DFT (r2SCAN) gives CsHgCl3 [P63/mmc, hexagonal] a calculated minimum vertical gap between the valence and conduction bands of 2.74 eV.

hybrid DFT (HSE06) gives SrLaZnInSe5 [Cmc21, orthorhombic] a calculated minimum vertical gap between the valence and conduction bands of 1.28 eV.

hybrid DFT (HSE06) predicts that NaAg3O4 [C2/m] has a calculated minimum vertical gap between the valence and conduction bands of 0.76 eV.

hybrid DFT (HSE06) predicts that BaCaZr2O6 [Cmcm] has a calculated minimum vertical gap between the valence and conduction bands of 5.03 eV.

hybrid DFT (HSE06) predicts that Cs2KTlBr6 [Fm-3m] has a calculated minimum vertical gap between the valence and conduction bands of 2.60 eV.

hybrid DFT (HSE06) predicts that TlGaO2 [I-42d, tetragonal] has a calculated minimum vertical gap between the valence and conduction bands of 3.49 eV, a density of 7.84 g/cm³ and a ΔE vs. competing phases of 26 meV/atom.

hybrid DFT (HSE06) gives Al2SnTe4 [I4, tetragonal] a calculated minimum vertical gap between the valence and conduction bands of 1.73 eV.

hybrid DFT (HSE06) predicts that LaBr3 [P63/mmc] has a calculated minimum vertical gap between the valence and conduction bands of 3.84 eV. In experiments on LaBr3 (P63/m), the band gap is 5.3 eV.

hybrid DFT (HSE06) gives ZnGeS2 [P63mc, hexagonal] a calculated minimum vertical gap between the valence and conduction bands of 2.07 eV.

DFT (PBE) predicts that PON [C2] has a calculated minimum vertical gap between the valence and conduction bands of 4.51 eV.

hybrid DFT (HSE06) gives CsPt2ScTe6 [P-31m, trigonal] a calculated minimum vertical gap between the valence and conduction bands of 1.07 eV.

r2SCAN+U predicts that ZnCr2O7 [I-4] has a calculated minimum vertical gap between the valence and conduction bands of 2.68 eV.

hybrid DFT (HSE06) gives Li3TaS4 [Pmn21] a calculated minimum vertical gap between the valence and conduction bands of 2.82 eV.

DFT (r2SCAN) predicts that Ca3Mn2N2F4 [R-3m, rhombohedral] has a calculated minimum vertical gap between the valence and conduction bands of 1.23 eV.

HSEsol gives vacancy-ordered double perovskite Cs2HfBr6 [Fm-3m] a calculated minimum vertical gap between the valence and conduction bands of 4.41 eV, a calculated band gap including spin-orbit coupling of 4.25 eV, a density of 4.77 g/cm³ and a ΔE vs. competing phases of -99 meV/atom.

DFT (PBE) predicts that α-NaFeO2-type SrHfN2 has a calculated minimum vertical gap between the valence and conduction bands of 0.90 eV.

r2SCAN+U predicts that Ti2TcO6 [Imm2, orthorhombic] has a calculated minimum vertical gap between the valence and conduction bands of 1.20 eV.

hybrid DFT (HSE06) gives Cd3ZnTe2Se2 [Pc, monoclinic] a calculated minimum vertical gap between the valence and conduction bands of 1.65 eV.

HSEsol gives Cs2ZnBrCl3 [P212121, orthorhombic] a calculated minimum vertical gap between the valence and conduction bands of 5.73 eV, a density of 3.51 g/cm³ and a ΔE vs. competing phases of 6 meV/atom.

hybrid DFT (HSE06) gives Li2SiF6 [P321, trigonal] a calculated minimum vertical gap between the valence and conduction bands of 11.03 eV.

DFT (r2SCAN) gives hexagonal K3Bi [P63/mmc, hexagonal] a calculated minimum vertical gap between the valence and conduction bands of 0.45 eV.

hybrid DFT (HSE06) gives AlPO4 [Cmcm, orthorhombic] a calculated minimum vertical gap between the valence and conduction bands of 7.37 eV.

hybrid DFT (HSE06) predicts that Hg2As2PBr [C2/c, monoclinic] has a calculated minimum vertical gap between the valence and conduction bands of 2.05 eV.

hybrid DFT (HSE06) gives LuBiWO6 [P21, monoclinic] a calculated minimum vertical gap between the valence and conduction bands of 3.79 eV, a density of 8.93 g/cm³ and a ΔE vs. competing phases of 65 meV/atom.

hybrid DFT (HSE06) gives LiLuSn2N4 [P2/m, monoclinic] a calculated minimum vertical gap between the valence and conduction bands of 3.08 eV.

r2SCAN+rVV10 predicts that Li3LaFeN3 [R-3, rhombohedral] has a calculated minimum vertical gap between the valence and conduction bands of 0.16 eV.

hybrid DFT (HSE06) predicts that ZrSe3 [P21/m, monoclinic] has a calculated minimum vertical gap between the valence and conduction bands of 1.37 eV.

r2SCAN+U predicts that FeTiO3 [Cc] has a calculated minimum vertical gap between the valence and conduction bands of 1.77 eV.

hybrid DFT (HSE06) predicts that RbCuCl3 [C2/c, monoclinic] has a calculated minimum vertical gap between the valence and conduction bands of 2.71 eV.

r2SCANh gives Ag2GeS3 [Cmc21, orthorhombic] a calculated minimum vertical gap between the valence and conduction bands of 1.82 eV, a density of 4.76 g/cm³ and a ΔE vs. competing phases of -1 meV/atom. Experimentally, it has a smallest direct gap of 2.13 eV (powder, UV-vis diffuse reflectance) and a density of 4.82 g/cm³ (orthorhombic, experimental).

hybrid DFT (HSE06) gives Rb6La2I7Br5 [P1, triclinic] a calculated minimum vertical gap between the valence and conduction bands of 4.46 eV.

r2SCAN+rVV10 gives Be3CrO5H [P-3m1, trigonal] a calculated minimum vertical gap between the valence and conduction bands of 2.30 eV.